Q: What does LDA+SOC give for rhombohedral Sb (R-3m) (at 3 GPa) (remark: doubtful)?
A: The density of states within about 0.2 eV of the Fermi level is 0.108 states/eV per atom.

Q: What does DFT-PBE give for NiLuC2 (Amm2)?
A: The density of states within about 0.2 eV of the Fermi level is 0.276 states/eV per atom, the mean Fermi velocity is 3.915 10⁵ m/s, the Drude plasma energy (mean over directions) is 3.265 eV and the resistivity times mean free path, ρλ (mean over directions) is 20.76 10⁻¹⁶ Ω m².

Task: estimate the rev-vdW-DF2 result for SnPdCoTi (F-43m) (at a pressure of 15 GPa).
Answer: density of states within about 0.2 eV of the Fermi level 0.917 states/eV per atom and mean Fermi velocity 2.359 10⁵ m/s

Q: What does DFT-PBEsol give for Nb2Hf3N5 (R-3m) (+1% uniaxial strain parallel to [1-100])?
A: The density of states within about 0.2 eV of the Fermi level is 0.355 states/eV per atom, the energy relative to the unstrained cell is 1.256 meV/atom and the uniaxial stress, positive in tension is 3.428 GPa.

Q: What does DFT-PBE give for CoAgAl (I4mm) (+0.8% uniaxial strain along [001]) (remark: doubtful)?
A: The density of states within about 0.2 eV of the Fermi level is 0.494 states/eV per atom.

Q: What does DFT-PBEsol give for rock salt FeO ([110], [001] shear strain component = +3.38%)?
A: The density of states within about 0.2 eV of the Fermi level is 0.634 states/eV per atom, the mean Fermi velocity is 3.165 10⁵ m/s, the spin polarisation near the Fermi level is -94.45 %, the largest spin moment on one atom is 3.523 μB, the energy relative to the unstrained cell is 1.030 meV/atom and the shear stress is 0.966 GPa.
In the lab, FeO (Fm-3m) shows an ordered moment of 4.03 μB (for Fe, for the composition Fe₀.₉₉O, at 8 K, by neutron diffraction, on a powder).

Task: estimate the DFT (LDA) result for Co4N (Pm-3m).
Answer: density of states within about 0.2 eV of the Fermi level 1.421 states/eV per atom, spin polarisation near the Fermi level -76.78 % and largest spin moment on one atom 1.868 μB
Measurements on Co4N (Pm-3m) find an ordered moment of 1.75 μB (film, for Co, 17 K, polarised neutron reflectivity at 0.5 T).

Task: estimate the r2SCAN+D3(BJ)-ATM result for Ta2ZrTi2Si5 (R3m).
Answer: density of states within about 0.2 eV of the Fermi level 0.518 states/eV per atom

Task: estimate the PBE+D3(BJ) result for ZnNSe3 (C2/m) (at a pressure of 4.5 GPa).
Answer: density of states within about 0.2 eV of the Fermi level 0.246 states/eV per atom

Q: What does DFT-PBEsol give for Ni2GeSi (Pmm2)?
A: The density of states within about 0.2 eV of the Fermi level is 0.311 states/eV per atom and the mean Fermi velocity is 5.862 10⁵ m/s.

Task: estimate the LAK result for Ru2CuNi (Pmmm).
Answer: density of states within about 0.2 eV of the Fermi level 1.026 states/eV per atom and mean Fermi velocity 3.685 10⁵ m/s

Task: estimate the DFT-PBEsol result for RuMnP2 (P21/m) (-3% isotropic strain within the (100) plane).
Answer: density of states within about 0.2 eV of the Fermi level 0.402 states/eV per atom, energy relative to the unstrained cell 29.98 meV/atom and mean in-plane stress, positive in tension -13.73 GPa

Task: estimate the rev-vdW-DF2 result for WNbSe3Te (P3m1) (-1% uniaxial strain parallel to [1-100]).
Answer: density of states within about 0.2 eV of the Fermi level 0.546 states/eV per atom, energy relative to the unstrained cell 1.050 meV/atom and uniaxial stress, positive in tension -1.417 GPa

Task: estimate the DFT-PBEsol result for Ni3Mo (Pmmn) ([010], [001] shear strain component = +1.5%).
Answer: density of states within about 0.2 eV of the Fermi level 0.780 states/eV per atom, energy relative to the unstrained cell 0.870 meV/atom and shear stress 1.613 GPa

Q: What does r2SCAN+rVV10 give for CSi3 (R3m)?
A: The density of states within about 0.2 eV of the Fermi level is 0.156 states/eV per atom and the mean Fermi velocity is 6.728 10⁵ m/s.

Q: What does r2SCAN+SOC give for Th3Ge2 (P4/mbm) (-2.25% isotropic strain within the (001) plane)?
A: The density of states within about 0.2 eV of the Fermi level is 0.818 states/eV per atom.

Q: What does r2SCAN+rVV10 give for ZrWTe4 (P2/m)?
A: The density of states within about 0.2 eV of the Fermi level is 0.593 states/eV per atom.

Q: What does DFT-PBE give for HfWS5 (I4mm)?
A: The density of states within about 0.2 eV of the Fermi level is 0.486 states/eV per atom.

Task: estimate the DFT-PBEsol result for InAgCoSb (Pmn21).
Answer: density of states within about 0.2 eV of the Fermi level 0.617 states/eV per atom, spin polarisation near the Fermi level -18.91 % and largest spin moment on one atom 0.551 μB

Task: estimate the DFT-PBEsol result for NiFe (Fmmm) (+2% uniaxial strain along [100], other dimensions held).
Answer: density of states within about 0.2 eV of the Fermi level 0.920 states/eV per atom, spin polarisation near the Fermi level -56.66 %, largest spin moment on one atom 2.612 μB, energy relative to the unstrained cell 4.743 meV/atom and uniaxial stress, positive in tension 6.667 GPa
Experiment gives unstrained Fe0.5Ni0.5 (alloy, Fm-3m) an ordered moment of 2.6 μB (for Fe, neutron diffraction and magnetometry).

Task: estimate the PW91 result for Sn2Cu3Ni3 (R3m).
Answer: density of states within about 0.2 eV of the Fermi level 0.447 states/eV per atom

Q: What does DFT (r2SCAN) give for TiZrSi2 (P21/m)?
A: The density of states within about 0.2 eV of the Fermi level is 0.263 states/eV per atom.

Task: estimate the rev-vdW-DF2 result for TaWSSe3 (P3m1) (-2.4% biaxial strain in the (11-20) plane).
Answer: density of states within about 0.2 eV of the Fermi level 0.425 states/eV per atom, energy relative to the unstrained cell 8.847 meV/atom and mean in-plane stress, positive in tension -2.947 GPa

Q: What does DFT (LDA) give for RhPtCoFe (Pmmm) (using the FeCoPtNi cell parameters)?
A: The density of states within about 0.2 eV of the Fermi level is 1.151 states/eV per atom, the mean Fermi velocity is 3.107 10⁵ m/s, the spin polarisation near the Fermi level is 20.59 % and the largest spin moment on one atom is 2.534 μB.

Task: estimate the LAK result for Sn5Si3 (P3m1) (-1.5% isotropic strain within the (0001) plane).
Answer: density of states within about 0.2 eV of the Fermi level 0.130 states/eV per atom

Q: What does DFT-PBEsol give for Pd2Pt4GeSi2 (Immm) (-1.5% uniaxial strain parallel to [010])?
A: The density of states within about 0.2 eV of the Fermi level is 0.274 states/eV per atom, the energy relative to the unstrained cell is 1.342 meV/atom and the uniaxial stress, positive in tension is -1.791 GPa.

Q: What does DFT-PBE give for AlNbN (P4/nmm)?
A: The density of states within about 0.2 eV of the Fermi level is 0.381 states/eV per atom.

Q: What does DFT (LDA) give for NiPtAs (P4/nmm) (using the RhNiAs cell parameters)?
A: The density of states within about 0.2 eV of the Fermi level is 0.602 states/eV per atom.

Task: estimate the DFT (LDA) result for CrLaGe3 (P63/mmc) (-3% isotropic strain within the (10-10) plane).
Answer: density of states within about 0.2 eV of the Fermi level 0.551 states/eV per atom, spin polarisation near the Fermi level 16.97 % and largest spin moment on one atom 0.993 μB
Measurements on unstrained CrLaGe3 (hexagonal BaNiO3-type, P63/mmc) find an ordered moment of 1.22 μB (for Cr, neutron diffraction).

Task: estimate the r2SCAN+D4 result for CuGaInO4 (R3m) (+1.5% uniaxial strain parallel to [11-20]).
Answer: density of states within about 0.2 eV of the Fermi level 0.121 states/eV per atom, spin polarisation near the Fermi level -92.97 % and largest spin moment on one atom 0.673 μB

Q: What does DFT-PBE give for LiAg2Al (P4/mmm)?
A: The density of states within about 0.2 eV of the Fermi level is 0.254 states/eV per atom and the mean Fermi velocity is 12.13 10⁵ m/s.

Q: What does DFT-PBEsol give for Ti3SrO6 (P4/mmm)?
A: The density of states within about 0.2 eV of the Fermi level is 0.445 states/eV per atom, the spin polarisation near the Fermi level is 72.29 % and the largest spin moment on one atom is 1.449 μB.